Compound, Space group, System, Functional, Result, experiment
cubic PtMn3, Pm-3m, -, mBEEF, N(E) within ~0.2 eV of EF 1.350 states/eV per atom; average Fermi velocity 2.651 10⁵ m/s; near-EF spin polarization 19.35 %; largest atomic spin magnetic moment 2.789 μB, "ordered moment = 3 μB (for Mn, give or take 0.3, at 77 K, by neutron diffraction, on a powder)"
(101)-oriented tetragonal InPd4Y5 surface, P4/mmm, 10.3 Å film, HSE06, N(E) within ~0.2 eV of EF 0.467 states/eV per atom, -